First-principles data

compound	space group	theory	result	observed
intermetallic PtBe₃	I4/mmm	r2SCAN	magnetic moment 0.00 μB per atom	-
B2 IrGa	-	r2SCAN	formation energy -0.43 eV per atom	formation enthalpy = -86.6 kJ/mol (298 K, direct synthesis calorimetry)
NaNbSeS	P6̄m2	HSE06	volume 18.8 Å³ per atom	-
Pb8Tb18NiI18	P-3m1	r2SCAN+rVV10	formation energy -1.22 eV per atom	-